DFT results

We ran DFT (PBEsol) on NaCl-type lanthanum arsenide (1 GPa) and found that its lattice constant a is 6.085 Å, its density is 6.303 g/cm³, its mean distance to the nearest neighbour is 3.043 Å, its shortest distance from La to its first shell of neighbours is 3.043 Å, its longest distance from La to its first shell of neighbours is 3.043 Å and its change in volume is -1.340 %. Experiment gives LaAs (NaCl type (B1), Fm-3m) at ambient pressure a = 6.13 Å.
When SrSnO3 (space group Imma) is calculated with r2SCAN meta-GGA, the formation energy is -2.5 eV/atom.
When ordered PtGe0.5Si0.5 (space group P2_1/m) is calculated with r2SCAN meta-GGA, the density of states within about 0.2 eV of the Fermi level is 0.245 states/eV per atom.
We ran DFT (PBEsol) on BiTe2Tl (space group I4/mcm) and found that its density is 8.367 g/cm³, its mean distance to the nearest neighbour is 3.165 Å, its lattice constant a is 8.319 Å, its lattice constant c is 7.669 Å and its mean distance from the Bi site to its 4 nearest neighbours is 3.033 Å. Experiment gives BiTe2Tl (R-3m) a density of 8.06 g/cm³.
We ran MS2 on Sn2Ge3Si3 (space group Pm) (remark: doubtful: it includes the strain energy of another functional's geometry) and found that its formation energy is 0.1 eV/atom.
We ran DFT (PBEsol) on C3HfTa2 (space group P-3m1) and found that its volume is 11 Å³/atom.
When magnesium aluminate spinel is calculated with DFT (PBEsol), the volume is 10 Å³/atom. Experiment gives it a volume of 9.87 Å³/atom (diffraction).
When ordered In0.8Ga0.2P0.2Sb0.8 (space group Cm) (-1% (010) biaxial strain) is calculated with r2SCAN meta-GGA, the energy relative to the unstrained cell is 2.022 meV/atom and the mean in-plane stress, positive in tension is -1.036 GPa.
When AlCu2O4Sc (space group P-3m1) is calculated with DFT (PBEsol), the elastic constant C33 is 476.5 GPa and the elastic constant C44 is 25.90 GPa.
We ran PBE+U on HfVO4 (space group I-4m2) (remark: doubtful: it includes the strain energy of another functional's geometry) and found that its energy relative to the P21/c structure is 96.09 meV/atom.
We ran DFT (PBEsol) on BGaIn4N6 (space group Cm) and found that its hole mass (harmonic mean over directions) is 0.239 m_e.
We ran DFT (PBEsol) on Ba2NbO6Ru (space group P4/mmm) (1.5 GPa) and found that its density of states within about 0.2 eV of the Fermi level is 0.301 states/eV per atom, its largest spin moment on one atom is 0.054 μB and its spin polarisation near the Fermi level is 4.56 %.
When SrCaCu2Bi4 (space group P4mm) is calculated with DFT (PBE), the formation energy is -0.4 eV/atom.
We ran WC on ordered AlP0.5As0.5 (space group R3m) and found that its hole mass (harmonic mean over directions) is 0.270 m_e.
When InAlN2 (space group R3m) is calculated with MS2, the computed band gap is 0.9 eV. Measurements on Al0.5In0.5N (alloy, wurtzite, P63mc) find an optical gap of 2.56 eV (film, sputtered on sapphire, degenerate n-type 10^20-10^21 cm-3, Burstein-Moss shifted).
We ran PET-OMAD-S (machine-learned potential) on Ga3In2N8Sb3 (space group Pm) and found that its shear modulus (Hill average) is 29.46 GPa, its Young's modulus (Hill average) is 80.51 GPa, its Poisson's ratio (Hill average) is 0.366, its longitudinal speed of sound in a polycrystal is 4.672 km/s, its transverse speed of sound in a polycrystal is 2.145 km/s and its elastic Debye temperature is 292.8 K.
When CsI6RbSn (space group F-43m) is calculated with DFT (PBEsol) (remark: doubtful), the shear modulus (Hill average) is 3.02 GPa, the Young's modulus (Hill average) is 8.35 GPa, the elastic constant C11 is 12.48 GPa, the elastic constant C12 is 11.41 GPa, the elastic constant C44 is 7.68 GPa and the Poisson's ratio (Hill average) is 0.382.
We ran PBE+D3(BJ) on ordered Cd0.5Zn0.5Cl2 (space group P2/m) (remark: without LO-TO splitting) and found that its highest zone-center phonon frequency is 247 cm-1.
We ran DFT (PBE) on Al2NaNbO6 (space group P4mm) and found that its density is 3.452 g/cm³, its mean distance to the nearest neighbour is 1.911 Å, its lattice constant a is 3.616 Å, its lattice constant c is 9.779 Å and its mean distance from the Al site to its first shell of neighbours is 1.915 Å.
When CGe4Si3Sn2 (space group R3m) (6 GPa) is calculated with vdW-DF, the volume is 22 Å³/atom.
When NbN (space group P63mc) is calculated with PW91, the volume is 13 Å³/atom. Experiment gives NbN (Fm-3m) a volume of 10.50 Å³/atom (diffraction).
We ran DFT (PBE) on AlNi2 (space group P-3m1) and found that its density of states within about 0.2 eV of the Fermi level is 0.529 states/eV per atom.
We ran r2SCAN+D3(BJ) on CdO6Sn5 (space group P4mm) (keeping the MgSn5O6 lattice) and found that its density of states within about 0.4 eV of the Fermi level is 0.141 states/eV per atom.
We ran MACE-MPA-0 (machine-learned potential) on TaNbO5 (space group P21/m) and found that its volume is 14 Å³/atom.
We ran PET-MAD-S 1.6 (machine-learned potential) on trigonal magnesium bismuthide and found that its lowest optical phonon at the zone centre (negative if imaginary) is 57.87 cm⁻¹.
We ran DFT (PBE) on AlGaO3 (space group Cm) (-2% (001) biaxial strain) and found that its mean electron effective mass is 0.32 m_e.
When S8TaW3 (space group Pmm2) (+2% (010) biaxial strain) is calculated with PBE+D3(BJ), the volume is 18 Å³/atom.
We ran WC on goethite (FeHO2) (space group Pnma) and found that its largest spin moment on one atom is 3.615 μB. When FeHO2 (Pnma) is measured, the ordered moment is 4 μB (α (goethite), for Fe).
When Ag3In4 (space group I4/mmm) is calculated with DFT-LDA, the lattice constant a is 3.079 Å, the lattice constant c is 29.35 Å, the density is 9.344 g/cm³ and the mean distance to the nearest neighbour is 2.960 Å.
When ordered Cd0.5Zn0.5Se (space group P3m1) (4 GPa) is calculated with PW91, the lowest optical phonon at the zone centre (negative if imaginary) is 31.46 cm⁻¹.
When Ir2NiSi6 (space group I4/mmm) is calculated with DFT (PBEsol), the density of states within about 0.2 eV of the Fermi level is 0.271 states/eV per atom.
When C2K2Pt (space group P-3m1) (+3% (11-20) biaxial strain) is calculated with PET-OMat-S (machine-learned potential), the energy relative to the unstrained cell is 23.73 meV/atom and the mean in-plane stress, positive in tension is 4.763 GPa.